PET-OMat-S (machine-learned potential) predicts that hexagonal CaMg4Y (P-6m2) (+1.6% biaxial strain in the (0001) plane) has an energy relative to the unstrained cell of 3.033 meV/atom and a mean in-plane stress, positive in tension of 1.101 GPa.
PBE+D3(BJ) gives orthorhombic B4N3P (Pmm2) a volume of 10.5 Å³ per atom.
PET-OMat-S (machine-learned potential) gives GaAlSb2 (P3m1) (-3% biaxial strain in the (11-20) plane) a volume of 29.0 Å³ per atom.
r2SCAN predicts that triclinic GeO8Si2Sn (P1) has a longest distance from Ge to its first shell of neighbours of 1.754 Å.
WC gives monoclinic Ge4IrNi3 (P2_1/m) a density of states within about 0.4 eV of the Fermi level of 0.366 states/eV per atom.
PBEsol predicts that YPtBi (F-43m) (-4.5% biaxial strain in the (111) plane) has a lowest optical phonon at the zone centre (negative if imaginary) of 113.2 cm⁻¹.
PBEsol predicts that orthorhombic CGeSiSn (Pmn2_1) (+3% uniaxial strain along [100], other dimensions held) has a density of states within about 0.2 eV of the Fermi level of 0.281 states/eV per atom and a uniaxial stress, positive in tension of 5.712 GPa.
PBEsol predicts that tetragonal Cr2Si2Th (I4/mmm) (+1% biaxial strain in the (001) plane) has a magnetic moment of 0.00 μB per atom.
GFN1-xTB (tight binding) predicts that bronze-phase titania (+3% biaxial strain in the (001) plane) has a volume of 11.0 Å³ per atom. In experiments on unstrained TiO2 (P42/mnm), the volume is 10.38 Å³/atom (diffraction).
MACE-MPA-0 (machine-learned potential) predicts that KLiNb2O6 (R3) has a volume of 13.3 Å³ per atom.
GFN1-xTB (tight binding) predicts that trigonal TiS2 (titanium(IV) sulfide) (P-3m1) (+1.2% biaxial strain in the (0001) plane) (remark: doubtful: it relaxed to a cell whose proportions differ from the given one's by over 8%) has a density of states within about 0.2 eV of the Fermi level of 0.404 states/eV per atom, a mean Fermi velocity of 0.990 10⁵ m/s, an energy relative to the unstrained cell of 2.148 meV/atom and a mean in-plane stress, positive in tension of 1.429 GPa.
PBEsol predicts that rhombohedral ordered Al0.8Ga0.2N (R-3m) has a density of 4.836 g/cm³, a mean distance to the nearest neighbour of 2.034 Å, a lattice constant a of 2.886 Å, a lattice constant c of 35.37 Å and a mean distance from the Al site to its 6 nearest neighbours of 2.031 Å.
PBE+U gives monoclinic AlCu2InO4 (P2/m) (remark: doubtful) a hole mass (harmonic mean over directions) of 1.276 m_e.
PET-OMAD-S (machine-learned potential) gives La2CrO6 (I-42m) a volume of 16.1 Å³ per atom. In experiments on La2CrO6 (C2/c), the volume is 14.26 Å³/atom (diffraction).
PBE gives monoclinic C5Hf2Ta3 (C2/m) (-3% uniaxial strain along [010], other dimensions held) a density of states within about 0.2 eV of the Fermi level of 0.270 states/eV per atom and a uniaxial stress, positive in tension of -22.67 GPa.
PBE gives rhombohedral Li2O6SnW (R3) a density of 6.365 g/cm³, a mean distance to the nearest neighbour of 1.959 Å, a lattice constant a of 5.191 Å, a lattice constant c of 13.83 Å and a mean distance from the Sn site to its 6 nearest neighbours of 2.084 Å.
PBEsol predicts that a sheet of SnTe has a calculated band gap of 0.49 eV.
AM05 predicts that Si2CO6 (C222) (at 5 GPa) has an electron effective mass of 0.72 electron masses.
PBEsol+D3(BJ) predicts that trigonal CuCl2 (cupric chloride) (P-3m1) has a magnetic moment of 0.33 μB per atom.
Stillinger-Weber (force field) gives rhombohedral ordered HgSe0.2Te0.8 (R3m) a volume of 32.5 Å³ per atom.
PET-MAD-S 1.6 (machine-learned potential) predicts that elpasolite (dipotassium sodium hexafluoroaluminate) has a volume of 13.2 Å³ per atom. In experiments on K2NaAlF6 (Fm-3m), the volume is 13.36 Å³/atom (diffraction).
r2SCAN gives trigonal CMo4N3Zr8 (P-3m1) a formation energy of -0.61 eV per atom.
rVV10 gives trigonal GST-147 (+1.2% biaxial strain in the (0001) plane) an energy relative to the unstrained cell of 1.943 meV/atom and a mean in-plane stress, positive in tension of 0.774 GPa.
PBE+D3(BJ) gives trigonal S3SeVW (P3m1) a density of 6.472 g/cm³, a mean distance to the nearest neighbour of 2.400 Å, a lattice constant a of 3.185 Å, a lattice constant c of 11.97 Å and a mean distance from the W site to its 6 nearest neighbours of 2.464 Å.
PET-OMat-S (machine-learned potential) gives rhombohedral FeSi4Ti3 (R3) (remark: without LO-TO splitting) a highest zone-center phonon of 449 cm⁻¹.
PBEsol gives trigonal Ca2F6Sr (P-3m1) (-1.2% biaxial strain in the (0001) plane) (remark: without LO-TO splitting) a highest zone-center phonon of 392 cm⁻¹.
HSE06@PBE gives tetragonal ordered Sn0.5Si0.5O2 (P-42_1m) a calculated band gap of 3.58 eV.
rev-vdW-DF2 gives orthorhombic GeF2 (germanium difluoride) (P2_12_12_1) (-0.5% biaxial strain in the (100) plane) a longest distance from F to its first shell of neighbours of 1.922 Å and a strain normal to the (100) plane of 0.737 %.
HSEsol gives monoclinic NbSe4V (P2_1/c) (spins ferromagnetic) a magnetic moment of 0.33 μB per atom.
MACE-MPA-0 (machine-learned potential) predicts that Ca3Zn4As4 (Immm) has a volume of 21.2 Å³ per atom.
HSE06@PBE predicts that Y2SSe2 (P-6m2) has a calculated band gap of 1.82 eV.
MACE-MPA-0 (machine-learned potential) predicts that orthorhombic N3Nb2Ta (Amm2) (-2% uniaxial strain along [100]) has an energy relative to the unstrained cell of 5.960 meV/atom and a uniaxial stress, positive in tension of -8.764 GPa.